Within r2SCAN, L10 PdZn (P4/mmm) is found to have a volume of 13.9 Å³/atom. Experimentally, PdZn (P4/mmm) has a volume of 14.06 Å³/atom (diffraction).